| Compound | Symmetry | Case | Theory | Remark | Result | experiment |
|---|---|---|---|---|---|---|
| Ag3PSe4 | Pmn21 | (100) surface, 3.9 Å film | HSE12 | - | calculated E_g 2.46 eV | - |
| monoclinic Pb5STe4(110) surface | C2/m, monoclinic | 8.5 Å thick film | GAM | - | ionization potential 4.50 eV | - |
| orthorhombic MoWGe2Si2 | Amm2, orthorhombic | neutral molybdenum vacancy, simulation box of 36 atoms | HSE06 | - | average DOS within approximately ±0.4 eV of the Fermi level 0.103 states/eV per atom | - |
| CaRuO3 | P6322 | - | HSEsol | - | calculated E_g 0.00 eV | CaRuO3 (Pnma): band gap = 0 eV (a metal, no gap) |
| trigonal RhLiKF6(11-20) surface | P312, trigonal | 7.8 Å thick film | GAM | - | net spin moment 0.11 μB/atom | - |
| orthorhombic Sn5Ag | Fmmm, orthorhombic | - | HSE06 | - | average DOS within approximately ±0.4 eV of the Fermi level 0.401 states/eV per atom | - |
| orthorhombic HgSr2AsSb(110) surface | Cmc21, orthorhombic | 8.8 Å thick film | BEEF-vdW | - | ionization potential 3.23 eV | - |
| orthorhombic Ir4V2Ti2ScY | C222, orthorhombic | - | MACE-MPA-0 (machine-learned potential) | doubtful: it relaxed to a cell whose proportions differ from the given one's by over 8% | B_0 141 GPa | - |
| trigonal GaIn3Se4 | P3m1, trigonal | - | PET-OMat-S+D3(BJ) (machine-learned potential) | - | E_f -0.49 eV/atom | - |
| orthorhombic YTeBr | Pmmn, orthorhombic | isolated sheet, 1 ML | HSE06+D3 | - | calculated E_g 2.16 eV | - |
| hexagonal RhAuO2 | P63/mmc, hexagonal | neutral oxygen self-interstitial, 32-atom host supercell, chemical potentials taken from the elemental phases | r²SCAN | - | formation enthalpy 1.30 eV | - |
| monoclinic Zn2KRb3Ge2 | Pm, monoclinic | barium substitutional on rubidium (site 3 of 3), on 1 of 12 sublattice sites | AM05 | doubtful: it includes the strain energy of another functional's geometry | substitutional energy -0.37 eV | - |
| tetragonal V2ZrCaO8 | I-4m2, tetragonal | tungsten substitutional on vanadium (site 1 of 2), on 1 of 6 sublattice sites | r²SCAN | - | calculated max. energy gap near E_F 2.958 eV; calculated HOMO-LUMO gap 0.000 eV | - |
| orthorhombic CaBa2O3 | Immm, orthorhombic | - | rigid-ion Morse (force field) | - | B_0 68 GPa | - |
| two-layer pseudowollastonite (CaSiO3) | - | bismuth substitutional on silicon (site 1 of 2), on 1 of 6 sublattice sites | HISS | - | calculated HOMO-LUMO gap 3.141 eV; total magnetic moment per cell 1 Bohr magnetons; highest spin moment of any atom 0.404 Bohr magnetons | - |
| orthorhombic InCuTe2 | Pmn21, orthorhombic | - | r²SCAN | - | average volume per atom 30.5 A^3/atom | InCuTe2 (I-42d): volume = 29.33 Å³/atom (diffraction) |